Task: estimate the r²SCAN result for Cl6 Mn2 Pb1 (P-31m, no. 162).
Answer: V/N 26 Å^3/atom

Q: What does HSE06 give for N7 Ti2 W3 Zr2 (R3m, no. 160) (remark: doubtful: it includes the strain energy of another functional's geometry)?
A: The enthalpy of formation is -0.9 eV per atom.

Q: What does GGA-PBEsol give for Hf1 La2 O6 Sr1 (R-3, no. 148)?
A: The C$_{13}$ is 39.97 GPa, the C$_{33}$ is 143.2 GPa, the C$_{44}$ is 43.59 GPa, the Poisson's ratio (Voigt–Reuss–Hill average) is 0.275, the polycrystalline longitudinal sound velocity is 4.988 km s⁻¹ and the polycrystalline transverse sound velocity is 2.779 km s⁻¹.

Q: What does r²SCAN give for Ge1 Hf1 O4 (P-4m2, no. 115) (remark: doubtful)?
A: The theoretical energy band gap is 1.8 eV.

Q: What does HSE06 give for Ba1 O6 Ru2 Sr1 (Imm2, no. 44) (uniaxially strained by -0.75% along [001])?
A: The theoretical energy band gap is 0.0 eV.

Task: estimate the LAK result for Ba2 Ir1 Pt1 Se6 (Fm-3m, no. 225).
Answer: density of states within about 0.2 eV of the Fermi energy 1.127 states/eV per atom

Task: estimate the LDA result for La1 Mn1 Si2 Ti1 (I-4m2, no. 119) (remark: without LO-TO splitting).
Answer: highest phonon wavenumber at q = 0 (without LO–TO splitting) 394 cm-1

Q: What does DD-r2SCANH give for F6 Mn1 Ti1 (Fm-3m, no. 225) ((111)-plane biaxial strain: -1%)?
A: The max. atomic spin moment m$_s$ is 4.680 μ_B.

Q: What does HSE06+D3 give for C7H3ClN2O2 (P-1) (+0.75% biaxial strain in the (001) plane)?
A: The V/N is 13 Å^3/atom.
In the lab, unstrained C7H3ClN2O2 (P-1) shows a volume of 12.91 Å³/atom (294 K, diffraction).

Task: estimate the rev-vdW-DF2 result for GeGaPSe (P3m1).
Answer: C$_{33}$ 26.64 GPa, C$_{44}$ 13.82 GPa and Poisson's ratio (Voigt–Reuss–Hill average) 0.220

Q: What does HSE06 give for NiAs-type NbS (P63/mmc) (+3% uniaxial strain along [1-100])?
A: The V/N is 15 Å^3/atom.
When unstrained NbS (P63/mmc) is measured, the volume is 15.42 Å³/atom (diffraction).

Task: estimate the MACE-MPA-0 (machine-learned potential) result for Ru3RhCo6 (P3m1).
Answer: minimum optical phonon frequency ω$_{min}$ at the Γ point (imaginary modes negative) 43.84 cm-1